First-principles data

At the LAK level, O6Si2Ti (C2) (uniaxially strained by -1% along [010]) shows an average volume per atom of 14.1 Å³/atom.
According to DFT (LDA), CGeSn2 (P-4m2) (external pressure of 6 GPa) has an average volume per atom of 20.2 Å³/atom.
According to DFT (LDA), fcc niobium has an average volume per atom of 17.6 Å³/atom. In the lab, Nb (Im-3m) shows a volume of 17.98 Å³/atom (diffraction).
According to DFT-PBE, A15 GaMo3 has an average volume per atom of 15.3 Å³/atom. Experimentally, GaMo3 (Pm-3n) has a volume of 15.06 Å³/atom (40 K, diffraction).